Ca2PbO4 (space group Pbam, no. 55), (111) face
functional: r2SCAN+rVV10
electron affinity at the semilocal level: 3.47 eV
E_vac − E_VBM (semilocal DFT): 5.42 eV

Zn3Sn4VP16O48 (space group P2, no. 3)
functional: r2SCAN meta-GGA
remark: the magnetic order is undecided
site magnetic moment (max.): 2.19 Bohr magnetons
magnetization: 0.04 T
energetic preference for ferromagnetism over the lowest-lying alternative ordering: 0.0 meV per magnetic atom

Cu3SbSe3 (space group Pnma)
functional: r2SCANh
mean atomic volume: 20.8 Å3/atom
experimental value: volume 20.70 Å³/atom (diffraction)

Na2CaV4O12 (space group P4/nbm, no. 125)
functional: r2SCAN+U
net spin moment: 0.00 μB/atom

Y2AsSe (space group P4/mmm, no. 123)
functional: r2SCAN meta-GGA
B0: 84 GPa

NaBa3NbO6 (space group R-3c, no. 167)
functional: r2SCAN meta-GGA
mean atomic volume: 16.6 Å3/atom

monoclinic La2SiO5
functional: an optimally tuned hybrid (PBE-based)
optimally tuned αSR: 24.2 %
Wannier spread Ω of the orbital used for tuning: 1.54 Å²

CaSc5Pd6 (space group Cmmm, no. 65), neutral missing Pd atom
functional: r2SCAN meta-GGA
change in net magnetic moment per vacancy: 0.00 Bohr magnetons

Gd7GaMo12O48 (space group Cm, no. 8)
functional: r2SCAN meta-GGA
mean atomic volume: 17.0 Å3/atom

LiMgZr (space group P4/nmm, no. 129)
functional: r2SCAN meta-GGA
enthalpy of formation: -0.02 eV per atom

Ca6HfO8 (space group Fm-3m)
functional: r2SCAN meta-GGA
Raman shift of the strongest line above 50 cm⁻¹: 341 cm⁻¹
dS/dΩ of the strongest Raman line with ω > 50 cm⁻¹: 16.9 10⁻⁹ per cm and steradian
differential Raman cross-section per unit volume summed over all non-LO lines above 50 cm⁻¹: 32.4 10⁻⁹ per cm and steradian
area of the dominant Raman line normalised to that of the whole spectrum: 52 %
maximum phonon frequency ω_max at the Gamma point (no NAC): 617 cm⁻¹

Ba3YO4 (space group C2/m, no. 12)
functional: r2SCAN meta-GGA
B0: 84 GPa

HfMoC2 (space group R3m, no. 160), interstitial F
functional: r2SCAN meta-GGA
volume occupied by a single inserted F atom: 13.9 Å³
net cell magnetic moment change ΔM for one added F atom: 0.00 Bohr magnetons

GdAlSi (space group I41md)
functional: r2SCAN meta-GGA
B0: 90 GPa

LaP3O9 (space group C2221, no. 20)
functional: r2SCAN meta-GGA
depth of the hole polaron level: 2.71 eV
EST (hole): 1.079 eV

V4Ge2C (space group P-62m, no. 189), (11-20) face
functional: r2SCAN meta-GGA
remark: on the VGe side of (11−20), O nearest to V, H to Ge
H2O dissociation barrier relative to the adsorbed molecule at the r2SCAN level: 0.30 eV
r2SCAN TS energy for H2O dissociation relative to the gas-phase molecule and clean surface: -1.003 eV

TbMgSb (space group I4/mmm, no. 139)
functional: r2SCAN+rVV10
remark: 4f moments left out
net spin moment: 0.00 μB/atom

Mg2Hg2CdSe5 (space group I-4m2, no. 119), (001) face
functional: r2SCAN+rVV10
remark: may be polar
γ_surf: 1.34 J/m^2

CaTiF5 (space group C2/c, no. 15), (010) face
functional: r2SCAN meta-GGA
γ_surf: 0.66 J/m^2

Cr4Al (space group I4/m, no. 87), (100) face, slab: large
functional: BEEF-vdW, on RPBE's structures
BEEF-vdW hydrogen adsorption energy E_ads: -0.69 eV
BEEF-vdW nitrogen adsorption energy E_ads: -1.52 eV
BEEF-vdW adsorption energy of H relative to that of N: 0.83 eV

ScAl31C16Se8S8 (space group P1, no. 1)
functional: r2SCANh
net spin moment: 0.00 μB/atom

beta′-MoO3
functional: HSE06 hybrid DFT
calculated minimum direct band gap: 2.83 eV
experimental value: MoO3 (orthorhombic alpha-MoO3, Pnma): smallest direct gap 3.2 eV (nanostructure, diffuse reflectance spectroscopy)

triclinic ZnMoO4, interstitial Ni
functional: the study of a defect (r2SCAN, against HSE06's band edges)
defect formation energy E_f (EF at midgap, most favorable chemical potentials): 0.58 eV
energy to form the interstitial from its elemental reservoir at a mid-gap Fermi level: 0.32 eV

TlSmF4 (space group Pnma, no. 62)
functional: HSE06 hybrid DFT
remark: 4f levels left out
calculated minimum direct band gap: 4.42 eV

CaAcHg2 (space group Fm-3m, no. 225)
functional: r2SCAN meta-GGA
enthalpy of formation: -0.62 eV per atom

KLiMgSe2 (space group I-4m2, no. 119)
functional: HSE06 hybrid DFT
calculated band gap: 3.36 eV

Y3GeS2 (space group Immm, no. 71), (103) face
functional: r2SCAN meta-GGA
r2SCAN energy change on adsorption of H2 without dissociation: -0.21 eV

Ti2Cu3 (space group I4/mmm, no. 139)
functional: r2SCAN meta-GGA
mass density: 6.97 g cm⁻³
E_compound − E_competing phases: 40 meV atom⁻¹
cohesive energy: 4.31 eV per atom
DOS at the Fermi level: 0.53 per eV per atom

Li2AgSn (space group F-43m, no. 216)
functional: r2SCAN meta-GGA
mean atomic volume: 17.5 Å3/atom
experimental value: volume 17.58 Å³/atom (diffraction)

TlTaO4 (space group P2/c)
functional: r2SCAN meta-GGA
B0: 156 GPa

Ca2TiSnO6 (space group P21/c)
functional: HSE06 hybrid DFT
calculated band gap: 4.08 eV

BaCrF5 (space group P212121, no. 19)
functional: r2SCAN+rVV10
enthalpy of formation: -3.69 eV per atom